EAM (force field) run on Co2Cu2NiAg (Cm, #8), m/n superlattice, m = 2, n = 2 finished: polycrystalline shear modulus in the Voigt-Reuss-Hill approximation = 38.53 GPa, E_VRH = 104.9 GPa, Poisson's ratio (Voigt–Reuss–Hill average) = 0.362, polycrystalline P-wave velocity = 4.431 km s⁻¹, polycrystalline transverse sound velocity = 2.062 km s⁻¹, θ_D from the mean sound velocity = 297.3 K
PBEsol run on HfZrNb4N2 (P4mm, #99), m/n superlattice, m = 1, n = 1 finished: heat of formation = -0.91 eV per atom
PBEsol run on GeZrO3 (R3m, #160) finished: average volume per atom = 14.2 Å³/atom
r²SCAN run on ZrVCN (Pmma, #51) finished: heat of formation = -1.00 eV per atom
PBEsol run on LaRu2AsSi (I4mm, #107) finished: average volume per atom = 17.7 Å³/atom
PBEsol run on TaTiMn4B2 (Amm2), 1 + 1 superlattice finished: D_calc = 9.276 g/cc, average nearest-neighbour interatomic distance = 2.157 Å, lattice parameter a = 6.598 Å, unit cell dimension b = 2.924 Å, lattice constant c = 8.725 Å, average bond length from Ta to its 15 closest atoms = 2.671 Å
WC run on TiRhCu4 (F-43m, #216) finished: heat of formation = -0.19 eV per atom
PBEsol run on NaLiTa2O6 (R3, #146), m/n superlattice, m = 1, n = 1 finished: average volume per atom = 11.3 Å³/atom
OFR2 run on PtSiGe (P4/mmm, #123), m/n superlattice, m = 2, n = 2 finished: average volume per atom = 17.0 Å³/atom
HSE06 run on TaNbZn4Tl2 (P4/mmm), 1 + 1 superlattice finished: DOS within ~0.4 eV of E_F = 0.202 states/eV per atom
LDA run on A15 Mo3Ga (Pm-3n, #223) (remark: doubtful: it includes the strain energy of another functional's geometry) finished: heat of formation = -0.19 eV per atom; vs experiment: formation enthalpy = -66.4 kJ/mol, or -0.172 eV/atom (powder, high-temperature direct synthesis calorimetry)
PET-OMat-S (machine-learned potential) run on CeAuGe (P63mc, #186) finished: heat of formation = -0.76 eV per atom